At the PET-OMAD-S (machine-learned potential) level, cubic Al3Ge (Pm-3m) shows a formation energy of 0.1 eV/atom.

According to MACE-MPA-0 (machine-learned potential), Hf3VCN2 (I4mm) has a formation energy of -1.1 eV/atom.

According to r²SCAN, rhombohedral Sr2PtCu (R3m) has a formation energy of -0.5 eV/atom.

According to OFR2, hexagonal Ti6BSi2 (P-62m) has a formation energy of -0.7 eV/atom.

According to HSE06, rhombohedral perovskite lanthanum orthochromite (remark: not the ground state) has a formation energy of -3.0 eV/atom. Experiment gives LaCrO3 (Pnma) a formation enthalpy of -1536 kJ/mol (298.15 K, from solid-state cell emf measured at 875-1175 K).

According to PBEsol, tetragonal indium monobismuthide (InBi) (P4/nmm) (remark: doubtful: it relaxed to a cell whose proportions differ from the given one's by over 8%) has a formation energy of 0.0 eV/atom.

At the LAK level, cubic LiTiCu4 (F-43m) (remark: doubtful: it includes the strain energy of another functional's geometry) shows a formation energy of 0.1 eV/atom.

According to rVV10, trigonal Sn2Sb2Te5 (P-3m1) has a formation energy of -0.2 eV/atom.

At the HSE06 level, tetragonal Ti3RuCN3 (P4mm) shows a formation energy of -1.1 eV/atom.

According to LDA, rhombohedral Sn2Cd3SeTe4 (R-3m) (remark: doubtful: it includes the strain energy of another functional's geometry) has a formation energy of -0.3 eV/atom.

At the r²SCAN level, orthorhombic Al2BP3 (Imm2) shows a formation energy of -0.5 eV/atom.

At the r²SCAN level, cubic CeAg2In (Fm-3m) shows a formation energy of -0.4 eV/atom.

At the OFR2 level, FeCoNi2 (P4/mmm) shows a formation energy of -0.1 eV/atom.

According to PBEsol, rhombohedral CsLuSeTe (R3m) has a formation energy of -1.5 eV/atom.

At the vdW-DF3-opt1 level, Hf2TaCN2 (I4mm) shows a formation energy of -1.5 eV/atom.

At the HSE06 level, cubic MgAuCuSn (F-43m) shows a formation energy of -0.2 eV/atom.

According to HSE06, trigonal LiScTe2 (P-3m1) has a formation energy of -1.4 eV/atom.

At the PBEsol level, tetragonal ZnCd2HgS4 (P-42m) shows a formation energy of -0.6 eV/atom.

According to AM05, IrRh3 (Pmmm) has a formation energy of 0.0 eV/atom.

According to r²SCAN+D3(BJ)-ATM, B-ditantalum pentoxide has a formation energy of -3.1 eV/atom. In the lab, Ta2O5 (β, orthorhombic) shows a formation enthalpy of -2047.3 kJ/mol.

According to optB88-vdW, trigonal YPd2ZnGa2 (P-3m1) has a formation energy of -0.7 eV/atom.

According to SevenNet-l3i5 (machine-learned potential), tetragonal tantalum monophosphide (TaP) (I41md) has a formation energy of -0.9 eV/atom.

According to PBEsol, Zr3Pd4Bi4 (I-42m) has a formation energy of -0.6 eV/atom.

At the HSE06 level, orthorhombic CaN6 (Fddd) shows a formation energy of -0.1 eV/atom. Experiment gives it a formation enthalpy of 3.5 kcal/mol (298 K).